Calculated properties

rhombohedral Ti₂ZnAl₃ [R3̄m, No. 166] | r2SCAN meta-GGA (remark: doubtful: a missing or small moment may come from starting with too little spin, or none) | density of states within about 0.2 eV of the Fermi level: 0.575 states/eV per atom
trigonal CuAu₂NiIn [P3m1, No. 156] | rev-vdW-DF2 | density of states within about 0.2 eV of the Fermi level: 0.559 states/eV per atom
orthorhombic TiTa₃Si₂ [Fmm2, No. 42], +0.5% biaxial strain in the (001) plane | HSE06 hybrid DFT | density of states within about 0.2 eV of the Fermi level: 0.445 states/eV per atom | energy relative to the unstrained cell: 1.096 meV/atom | mean in-plane stress, positive in tension: 2.201 GPa
LaPtSi [I41md], -1.5% biaxial strain in the (001) plane, other dimensions held | SCAN+rVV10 | density of states within about 0.2 eV of the Fermi level: 0.616 states/eV per atom | energy relative to the unstrained cell: 8.359 meV/atom | mean in-plane stress, positive in tension: -4.131 GPa
cubic La₆In₂NO [Fm3̄m, No. 225] | DFT-LDA (remark: doubtful) | density of states within about 0.2 eV of the Fermi level: 0.530 states/eV per atom
tetragonal BaLaTe₂ [P4/mmm, No. 123] | WC | density of states within about 0.2 eV of the Fermi level: 0.507 states/eV per atom | mean Fermi velocity: 5.350 10⁵ m/s
cubic MgRhZnGa [F4̄3m, No. 216] | BEEF-vdW | density of states within about 0.2 eV of the Fermi level: 0.382 states/eV per atom | mean Fermi velocity: 8.160 10⁵ m/s | Drude plasma energy (mean over directions): 6.772 eV | resistivity times mean free path, ρλ (mean over directions): 8.773 10⁻¹⁶ Ω m²
hexagonal Ti₄ZnC₂S [P6̄m2, No. 187] | r2SCAN+SOC | density of states within about 0.2 eV of the Fermi level: 0.459 states/eV per atom
cubic TiRhCuGa [F4̄3m, No. 216] | rMS-RPBEl | density of states within about 0.2 eV of the Fermi level: 0.745 states/eV per atom | mean Fermi velocity: 3.117 10⁵ m/s
hexagonal Sc₂TaZn₆ [P6/mmm, No. 191] | HSE06 hybrid DFT | density of states within about 0.2 eV of the Fermi level: 0.383 states/eV per atom
orthorhombic MnSb₂ (manganese diantimonide) [Pnnm, No. 58] | optB86b-vdW | density of states within about 0.2 eV of the Fermi level: 0.463 states/eV per atom | spin polarisation near the Fermi level: -66.51 % | largest spin moment on one atom: 1.083 μB [measured: ordered moment 2.7 μB (for Mn, 4 K, powder neutron diffraction)]
monoclinic TiTe₃ (titanium tritelluride) [P2₁/m, No. 11], at 2 GPa | DFT-LDA | density of states within about 0.2 eV of the Fermi level: 0.394 states/eV per atom
hexagonal ZnTi₅ [P6̄m2, No. 187] | r2SCAN-L | density of states within about 0.2 eV of the Fermi level: 0.947 states/eV per atom
tetragonal Pd₄Zn₂InSn [P4/mmm, No. 123] | HSE06 hybrid DFT | density of states within about 0.2 eV of the Fermi level: 0.263 states/eV per atom
orthorhombic GaBAsSb [Pmm2, No. 25], at 1.5 GPa | r2SCAN meta-GGA | density of states within about 0.2 eV of the Fermi level: 0.028 states/eV per atom
orthorhombic Nb₃Mo₃AgAl [Pmm2, No. 25] | DFT-LDA | density of states within about 0.2 eV of the Fermi level: 1.104 states/eV per atom
Ca2CuZn [R3m] | rVV10 | density of states within about 0.2 eV of the Fermi level: 0.673 states/eV per atom | mean Fermi velocity: 5.072 10⁵ m/s | shear modulus (Hill average): 10.77 GPa | Young's modulus (Hill average): 28.65 GPa | elastic constant C11: 55.19 GPa | elastic constant C12: 31.57 GPa
tetragonal TiNbRu₆ [P4/mmm, No. 123] | HSE06 hybrid DFT | density of states within about 0.2 eV of the Fermi level: 0.903 states/eV per atom
hexagonal Ti₄C₂AsSe [P6̄m2, No. 187] | PBEsol+SOC | density of states within about 0.2 eV of the Fermi level: 0.469 states/eV per atom
rhombohedral CaPd₂Sb [R3̄m, No. 166], on the lattice of SrPd2Sb | HSE06 hybrid DFT | density of states within about 0.2 eV of the Fermi level: 0.356 states/eV per atom | mean Fermi velocity: 7.380 10⁵ m/s
tetragonal InAl₄N₂As₃ [I4̄m2, No. 119] | LAK | density of states within about 0.2 eV of the Fermi level: 0.081 states/eV per atom
B2 iron monosilicide, at 3 GPa | GGA-PBEsol | density of states within about 0.2 eV of the Fermi level: 0.359 states/eV per atom | mean Fermi velocity: 1.856 10⁵ m/s | shear modulus (Hill average): 131.4 GPa | Young's modulus (Hill average): 339.9 GPa | elastic constant C11: 485.9 GPa | elastic constant C12: 168.7 GPa [measured: FeSi (P213) at ambient pressure: shear modulus 116.5 GPa (ultrasonic interferometry with synchrotron X-rays), Young's modulus 310 GPa]
rock-salt HfN [Fm-3m] | optB88-vdW | density of states within about 0.2 eV of the Fermi level: 0.308 states/eV per atom | mean Fermi velocity: 10.66 10⁵ m/s
orthorhombic BaIn₂ [Imma, No. 74], -1.5% biaxial strain in the (001) plane | WC | density of states within about 0.2 eV of the Fermi level: 0.263 states/eV per atom | energy relative to the unstrained cell: 2.761 meV/atom | mean in-plane stress, positive in tension: -0.960 GPa